{"compound": "InS", "space_group": "P-6m2", "system": "lattice fixed to that of InSe", "method": "revPBE+D3", "calculated minimum direct band gap [eV]": 0.480, "measured": "unstrained InS (β, orthorhombic): smallest direct gap 2.58 eV"}
{"compound": "MgCd2Zn3O6", "space_group": "Cm", "system": "pressure: 5 GPa", "method": "HSE06@PBE", "calculated minimum direct band gap [eV]": 2.163}
{"compound": "CdInAlO4", "space_group": "R3m", "system": "+0.8% biaxial strain in the (11-20) plane", "method": "GGA-PBEsol", "calculated minimum direct band gap [eV]": 1.020}
{"compound": "SnCO4", "space_group": "P2_1", "method": "HSE06@PBE", "calculated minimum direct band gap [eV]": 3.733}
{"compound": "Ge2SiN4", "space_group": "Cc", "system": "(001)-plane biaxial strain: -1.2%", "method": "HSE06@PBE", "calculated minimum direct band gap [eV]": 4.408}
{"compound": "In4TeSe2S", "space_group": "P3m1", "method": "PBE+D3(BJ)", "calculated minimum direct band gap [eV]": 0.264}
{"compound": "InGaO2", "space_group": "R3m", "method": "HSE06@PBE", "calculated minimum direct band gap [eV]": 0.582}
{"compound": "ordered W0.5Mo0.5Te2", "space_group": "P-6m2", "system": "uniaxial strain ε = +1.6% along [1-100]", "method": "PBE0@PBE", "calculated minimum direct band gap [eV]": 1.956}
{"compound": "h-BN", "space_group": "P63/mmc", "system": "at 4.5 GPa", "method": "PBE0", "calculated minimum direct band gap [eV]": 5.125, "measured": "BN (hexagonal (layered), P63/mmc): smallest direct gap 6.42 eV (film, 300 K, photocurrent excitation spectroscopy)"}
{"compound": "layered hexagonal ScN", "system": "uniaxial ε_[0001] = -3%, ε_⊥ = 0", "method": "WC", "calculated minimum direct band gap [eV]": 1.043, "measured": "unstrained ScN (rock-salt, Fm-3m): smallest direct gap 2.1 eV"}
{"compound": "4H-SiC", "space_group": "P6_3mc", "system": "biaxially strained by -1.5% in the (10-10) plane, cell otherwise fixed", "method": "HSE06@PBE", "calculated minimum direct band gap [eV]": 4.399, "measured": "unstrained SiC (3C, F-43m): smallest direct gap 6.0 eV (298 K)"}
{"compound": "Na2CuClBr2", "space_group": "P3m1", "system": "on the lattice of Ag2CuClBr2", "method": "rSCAN", "calculated minimum direct band gap [eV]": 2.016}
{"compound": "Hf3SnO8", "space_group": "C222", "system": "lattice fixed to that of Hf3TiO8", "method": "LAK", "calculated minimum direct band gap [eV]": 5.199}
{"compound": "GaS", "space_group": "P-6m2", "method": "GW (G0W0@PBE)", "calculated minimum direct band gap [eV]": 2.889, "measured": "GaS (P63/mmc): smallest direct gap 2.92 eV (modulated reflectance at room temperature)"}
{"compound": "cubic double perovskite Sr2ZnMoO6", "method": "GGA-PBE", "calculated minimum direct band gap [eV]": 2.348}
{"compound": "α-quartz SiO2", "system": "biaxially strained by +2% in the (0001) plane, cell otherwise fixed", "method": "HSE06@PBE", "calculated minimum direct band gap [eV]": 7.872, "measured": "unstrained SiO2 (P42/mnm): optical gap 8.75 eV (single crystal, 290 K, optical absorption threshold)"}
{"compound": "Mg2Zn2SeTe3", "space_group": "Pm", "system": "(001)-plane biaxial strain: +2%", "method": "GGA-PBEsol", "calculated minimum direct band gap [eV]": 0.698}
{"compound": "orthorhombic ZnGeN2", "space_group": "Pna2_1", "method": "rev-vdW-DF2", "calculated minimum direct band gap [eV]": 1.696, "measured": "band gap 3.4 eV (direct)"}
{"compound": "NaAsS2", "space_group": "R-3m", "system": "pressure: 4.5 GPa", "method": "PBE0@PBE", "calculated minimum direct band gap [eV]": 2.941, "measured": "NaAsS2 (P21/c) at ambient pressure: band gap 2.23 eV"}
{"compound": "BaAg2Se2", "space_group": "I4/mmm", "system": "(001)-plane biaxial strain: +2%", "method": "HSE06@PBE", "calculated minimum direct band gap [eV]": 1.097}
{"compound": "Sc2AlN3", "space_group": "C2/m", "system": "uniaxial strain ε = -1.5% along [100]", "method": "GGA-PBEsol", "calculated minimum direct band gap [eV]": 0.843}
{"compound": "Bi2OS2", "space_group": "P4/nmm", "method": "HSE06@PBE", "calculated minimum direct band gap [eV]": 1.174, "measured": "optical gap 0.99 eV (from a Tauc plot that assumes a direct transition, at an unstated temperature, by diffuse reflectance, on a powder)"}
{"compound": "InCu7O4", "space_group": "C2/m", "system": "-3% biaxial strain in the (001) plane", "method": "LDA", "calculated minimum direct band gap [eV]": 0.305}
{"compound": "Cs3SbAsBr9", "space_group": "P3m1", "method": "HSE06@PBE", "calculated minimum direct band gap [eV]": 2.668}